{"compound": "cesium lanthanum mercury bromide (CsLaHgBr₆)", "space_group": "P312", "system": "at 1 GPa", "method": "HSE06", "calculated band gap [eV]": 3.2}
{"compound": "LaTiPt₂Al intermetallic", "space_group": "I4̄m2", "method": "HSE06", "calculated band gap [eV]": 0.0}
{"compound": "strontium tin nitride (SrSnN₂)", "space_group": "I4̄2d", "system": "on the lattice of CaSnN2", "method": "SOGGA", "calculated band gap [eV]": 1.6}
{"compound": "Cs₂GeP₂", "space_group": "Ibam", "system": "-2.4% biaxial strain in the (100) plane", "method": "PBEsol+D3", "calculated band gap [eV]": 0.9}
{"compound": "scandium zirconium titanium antimonide (ScZrTi₂Sb₂)", "space_group": "I4mm", "method": "TM", "calculated band gap [eV]": 0.0}
{"compound": "rubidium beryllium cadmium arsenide (Rb₂BeCdAs₂)", "space_group": "P4̄m2", "method": "r2SCAN", "calculated band gap [eV]": 0.8}
{"compound": "YSH", "space_group": "P6̄m2", "method": "HSE06", "calculated band gap [eV]": 2.5}
{"compound": "hafnium vanadium carbide (HfV₂C)", "space_group": "Cmmm", "method": "PBEsol", "calculated band gap [eV]": 0.0}
{"compound": "SnGeO4", "space_group": "I-4m2", "method": "DSH", "calculated band gap [eV]": 4.4}
{"compound": "Pb₂Ge₃Si₃", "space_group": "Pm", "method": "LDA", "calculated band gap [eV]": 0.0}
{"compound": "zinc cadmium antimonide (Zn₃CdSb₈)", "space_group": "P1", "method": "PBEsol", "calculated band gap [eV]": 0.5}
{"compound": "Rb4SSe", "space_group": "P4/mmm", "system": "+1% biaxial strain in the (001) plane, other dimensions held", "method": "HSE03+SOC", "calculated band gap [eV]": 2.5}
{"compound": "scandium copper gallium oxide (ScCu₃Ga₂O₆)", "space_group": "P3̄m1", "method": "HISS", "calculated band gap [eV]": 3.4}
{"compound": "manganese aluminum fluoride (MnAlF₅)", "space_group": "Immm", "system": "+2.4% biaxial strain in the (100) plane", "method": "WC", "calculated band gap [eV]": 2.7}
{"compound": "h-BN", "space_group": "P63/mmc", "experiment": "band gap = 6.4 eV (hexagonal, approximate)", "method": "r2SCAN+rVV10", "calculated band gap [eV]": 4.7}
{"compound": "Sr₂ZnCdO₂Se₂", "space_group": "Cm", "method": "DD-r2SCANH", "calculated band gap [eV]": 3.5}
{"compound": "titanium niobium molybdenum silicide (TiNbMoSi₅)", "space_group": "P4/mmm", "system": "on the lattice of TiNbMoAl5", "method": "PBEsol", "calculated band gap [eV]": 0.0}
{"compound": "indium aluminum phosphide (InAl₃P₄)", "space_group": "Amm2", "method": "HSE06", "calculated band gap [eV]": 2.1}
{"compound": "TiClI₃", "space_group": "P6₃mc", "method": "r2SCAN+D3(BJ)", "calculated band gap [eV]": 2.0}
{"compound": "Ge₃SnC₄", "space_group": "P6̄m2", "method": "PBE0", "calculated band gap [eV]": 2.1}
{"compound": "Cd₃S₂Se", "space_group": "Pmn2₁", "method": "HSE06", "calculated band gap [eV]": 1.7}
{"compound": "MnCu2SiS4", "space_group": "Pmn21", "method": "PBEsol", "calculated band gap [eV]": 0.5}
{"compound": "MnAlSn intermetallic", "space_group": "Pnma", "system": "-1.6% biaxial strain in the (001) plane", "method": "PBEsol", "calculated band gap [eV]": 0.3}
{"compound": "yttrium magnesium rhodium germanide (YMgRh₂Ge₂)", "space_group": "P3̄m1", "method": "HSE06", "calculated band gap [eV]": 0.0}
{"compound": "wurtzite SiC", "system": "+2.4% uniaxial strain along [1-100], other dimensions held", "experiment": "unstrained SiC (P63mc): band gap = 3.33 eV (optical)", "method": "HSE03", "calculated band gap [eV]": 3.0}
{"compound": "CaTlO6Br", "space_group": "P312", "system": "on the lattice of CaTlO6I", "method": "HSE06", "calculated band gap [eV]": 2.2}
{"compound": "SrMgAgSn₂ intermetallic", "space_group": "I4̄m2", "system": "+1.5% uniaxial strain along [001]", "method": "OFR2", "calculated band gap [eV]": 0.0}
{"compound": "CdB₂O₄", "space_group": "Cccm", "system": "+1.6% uniaxial strain along [100], other dimensions held", "method": "HSE06", "calculated band gap [eV]": 4.9}
{"compound": "ZnIn2SiN4", "space_group": "I-42m", "method": "LDA", "calculated band gap [eV]": 1.0}
{"compound": "LaO2", "space_group": "I4/mmm", "system": "on the lattice of LaN2", "method": "r2SCAN", "calculated band gap [eV]": 0.0}
{"compound": "silver fluoride (AgF)", "space_group": "P6₃/mmc", "experiment": "AgF (Fm-3m): band gap = 2.8 eV", "method": "PBEsol+D3(BJ)", "remark": "doubtful: it relaxed to a cell whose proportions differ from the given one's by over 8%", "calculated band gap [eV]": 0.0}
{"compound": "AlB₃N₃As", "space_group": "Cm", "system": "on the lattice of AlB3N3P", "method": "PBEsol", "calculated band gap [eV]": 0.0}